Simulation summary

PET-OMAD-S+D3(BJ) (machine-learned potential) gives laitakarite (Bi$_4$Se$_3$) a V/N of 28 Å³ per atom. In experiments on it, the volume is 30.08 Å³/atom (diffraction).

PET-OMat-S+D3(BJ) (machine-learned potential) predicts that WMoS4 [R3m] (+1.5% biaxial strain in the (0001) plane) has a V/N of 18 Å³ per atom.

PBEsol predicts that orthorhombic O$_2$V [Imma] (AFM, alternating (001) planes) has a V/N of 15 Å³ per atom. When O2V (P21/c) is measured, the volume is 9.84 Å³/atom (diffraction).

PET-OMat-S (machine-learned potential) gives Ruddlesden–Popper Li$_2$Nb$_2$O$_7$Sr [I4/mmm] a V/N of 12 Å³ per atom. As measured, it has a volume of 11.76 Å³/atom (diffraction).

MACE-MPA-0 (machine-learned potential) predicts that trigonal Cd$_4$Hg$_2$STe$_5$ [P3m1] has a V/N of 35 Å³ per atom.

PBEsol predicts that monoclinic KNaO$_3$Ti [C2/c] (-1.5% [010] uniaxial strain) has a V/N of 14 Å³ per atom.

MACE-MPA-0 (machine-learned potential) gives Cd5HgSe6 [P-3m1] (at 1 GPa) a V/N of 23 Å³ per atom.

r2SCAN gives rhombohedral O$_8$SiSn$_2$W [R3m] a V/N of 27 Å³ per atom.

PET-OMat-S (machine-learned potential) gives orthorhombic BiHf$_2$KO$_6$ [Amm2] (under biaxial strain of -1.5% in the (100) plane) a V/N of 14 Å³ per atom.

PBE gives tetragonal Pd$_2$Si [I4/mmm] a V/N of 16 Å³ per atom. Measurements on Pd2Si (P-62m) find a volume of 13.94 Å³/atom (diffraction).

PBE+D3(BJ) gives trigonal ordered In$_{0.25}$Ga$_{0.75}$Te [P3m1] (under biaxial strain of +1.6% in the (0001) plane) a V/N of 32 Å³ per atom.

SevenNet-l3i5+D3(BJ) (machine-learned potential) predicts that WMoS3Se [P3m1] (-1% biaxial strain in the (0001) plane) has a V/N of 18 Å³ per atom.

PBE+D3(BJ) predicts that monoclinic ordered Ta$_{0.25}$Nb$_{0.75}$S$_2$ [P2/m] (under biaxial strain of +2% in the (001) plane) has a V/N of 20 Å³ per atom.

SevenNet-l3i5+D3(BJ) (machine-learned potential) gives antifluorite Rb$_2$S a V/N of 39 Å³ per atom. As measured, it has a volume of 37.31 Å³/atom (diffraction).

GFN1-xTB (tight binding) predicts that monoclinic AsIn$_3$P$_2$ [Cc] (-1% [001] uniaxial strain) has a V/N of 27 Å³ per atom.

MACE-MPA-0 (machine-learned potential) predicts that rhombohedral ordered AlP$_{0.5}$As$_{0.5}$ [R3m] (under biaxial strain of -0.75% in the (0001) plane) has a V/N of 22 Å³ per atom.

Stillinger-Weber (force field) gives wurtzite SeZn (+0.8% [0001] uniaxial strain) a V/N of 23 Å³ per atom. Experimentally, unstrained SeZn (P63mc) has a volume of 22.39 Å³/atom (diffraction).

PET-OMat-S (machine-learned potential) gives Fe5Pt3Ni2 [P4/mmm] (-0.75% uniaxial strain along [100]) a V/N of 13 Å³ per atom.

LDA predicts that cubic Ca$_2$HgSb [Fm$\bar{3}$m] (under biaxial strain of +3% in the (111) plane) has a V/N of 26 Å³ per atom.

PBEsol predicts that Ga2AlN3 [P3m1] (P3m1 order with 33% unlike pairs) has a V/N of 11 Å³ per atom.

PBE gives rhombohedral ordered Si$_{0.5}$Ge$_{0.5}$ [R$\bar{3}$m] a V/N of 22 Å³ per atom.

PBEsol predicts that rhombohedral BiCuSeTe [R3m] has a V/N of 30 Å³ per atom.

EAM (force field) gives orthorhombic MoW$_2$ [Fmmm] a V/N of 16 Å³ per atom.

PBEsol gives orthorhombic O$_3$VY [Imma] (+1% [010] uniaxial strain) a V/N of 11 Å³ per atom. In experiments on unstrained O3VY (Pnma), the volume is 11.14 Å³/atom (diffraction).

PBE+D3(BJ) predicts that LaYTe6 [Amm2] (+1% biaxial strain in the (001) plane) has a V/N of 30 Å³ per atom.

r2SCAN predicts that AuInO2 [R-3m] (-3% uniaxial strain along [11-20]) has a V/N of 15 Å³ per atom.

PBE predicts that trigonal Mg$_3$S$_5$SeZn$_3$ [P3m1] (-0.75% [11$\bar{2}$0] uniaxial strain) has a V/N of 22 Å³ per atom.

PET-OMAD-S+D3(BJ) (machine-learned potential) predicts that monoclinic GeN$_4$SiSn [Pm] (under biaxial strain of -3.6% in the (100) plane) has a V/N of 12 Å³ per atom.

PBEsol predicts that hexagonal Na$_3$Sb [P6$_3$/mmc] has a V/N of 29 Å³ per atom. When Na3Sb (P63/mmc) is measured, the volume is 29.48 Å³/atom (diffraction).

PBEsol predicts that tetragonal Ga$_2$InP$_3$ [I$\bar{4}$m2] (under biaxial strain of +0.75% in the (110) plane) has a V/N of 22 Å³ per atom.

LDA predicts that baddeleyite-type O$_2$Ti has a V/N of 9 Å³ per atom. Experiment gives it a volume of 8.68 Å³/atom (diffraction).

vdW-DF-C09 gives ScNbP2I2 [Pm] a V/N of 27 Å³ per atom.